Simulation summary

G₀W₀@r²SCAN run on BrCl2La2 [C2/m, no. 12], start: r²SCAN finished: lowest direct Eg^QP (G0W0 from r2SCAN) = 1.09 eV, difference between the direct and fundamental band gaps (G0W0 from r2SCAN) = 0.17 eV
G₀W₀@r²SCAN run on H4Na2Pt [I4/mmm, no. 139], start: r²SCAN finished: lowest direct Eg^QP (G0W0 from r2SCAN) = 4.47 eV, difference between the direct and fundamental band gaps (G0W0 from r2SCAN) = 0.02 eV
G₀W₀@r²SCAN run on SnSr2 [Pnma, no. 62], start: r²SCAN finished: lowest direct Eg^QP (G0W0 from r2SCAN) = 0.75 eV, difference between the direct and fundamental band gaps (G0W0 from r2SCAN) = 0.00 eV
G₀W₀@r²SCAN run on IrP3Si3 [Cm, no. 8], start: r²SCAN finished: lowest direct Eg^QP (G0W0 from r2SCAN) = 2.49 eV, difference between the direct and fundamental band gaps (G0W0 from r2SCAN) = 0.57 eV [measured: smallest direct gap = 1.8 eV (powder, diffuse reflectance)]
G₀W₀@r²SCAN run on Lu2MgSe4 [Fd-3m, no. 227], start: r²SCAN finished: lowest direct Eg^QP (G0W0 from r2SCAN) = 3.05 eV, difference between the direct and fundamental band gaps (G0W0 from r2SCAN) = 0.00 eV
G₀W₀@r²SCAN run on spinel GeMg2O4, start: r²SCAN finished: lowest direct Eg^QP (G0W0 from r2SCAN) = 6.58 eV, difference between the direct and fundamental band gaps (G0W0 from r2SCAN) = 0.00 eV [measured: GeMg2O4 (spinel, Fd-3m): optical gap = 5.1 eV (film, spectroscopic ellipsometry)]
G₀W₀@r²SCAN run on K2BaSrAs2 [P-6m2], start: r²SCAN finished: lowest direct Eg^QP (G0W0 from r2SCAN) = 1.51 eV, difference between the direct and fundamental band gaps (G0W0 from r2SCAN) = 0.00 eV
G₀W₀@r²SCAN run on CaSiF6 [P312], start: r²SCAN finished: lowest direct Eg^QP (G0W0 from r2SCAN) = 13.15 eV, difference between the direct and fundamental band gaps (G0W0 from r2SCAN) = 0.05 eV
G₀W₀@r²SCAN run on O2S2Sc2Ti [P6_3/mmc, no. 194] finished: lowest direct Eg^QP (G0W0 from r2SCAN) = 0.83 eV, difference between the direct and fundamental band gaps (G0W0 from r2SCAN) = 0.00 eV
G₀W₀@r²SCAN run on (H3O)MgF3·6H2O [R3, no. 146] finished: lowest direct Eg^QP (G0W0 from r2SCAN) = 10.45 eV, difference between the direct and fundamental band gaps (G0W0 from r2SCAN) = 0.10 eV
G₀W₀@r²SCAN run on Hf(AsO4)Cl [P4/nmm], start: r²SCAN finished: lowest direct Eg^QP (G0W0 from r2SCAN) = 7.22 eV, difference between the direct and fundamental band gaps (G0W0 from r2SCAN) = 0.00 eV
G₀W₀@r²SCAN run on SnBrF [Pnma] finished: lowest direct Eg^QP (G0W0 from r2SCAN) = 4.59 eV, difference between the direct and fundamental band gaps (G0W0 from r2SCAN) = 0.24 eV
G₀W₀@r²SCAN run on Sr2HfGeO6 [C2/m], start: r²SCAN finished: lowest direct Eg^QP (G0W0 from r2SCAN) = 7.28 eV, difference between the direct and fundamental band gaps (G0W0 from r2SCAN) = 0.05 eV
G₀W₀@r²SCAN run on Au3KP2Rb2 [R-3m, no. 166] finished: lowest direct Eg^QP (G0W0 from r2SCAN) = 2.14 eV, difference between the direct and fundamental band gaps (G0W0 from r2SCAN) = 0.06 eV
G₀W₀@r²SCAN run on Bi2Ge3Te6 [R3m, no. 160], start: r²SCAN finished: lowest direct Eg^QP (G0W0 from r2SCAN) = 0.53 eV, difference between the direct and fundamental band gaps (G0W0 from r2SCAN) = 0.02 eV [measured: Bi2Ge3Te6 (R-3m): band gap = 0.24 eV (0 K)]
G₀W₀@r²SCAN run on defect chalcopyrite HgIn2Se4 finished: lowest direct Eg^QP (G0W0 from r2SCAN) = 1.64 eV, difference between the direct and fundamental band gaps (G0W0 from r2SCAN) = 0.00 eV [measured: band gap = 1.45 eV]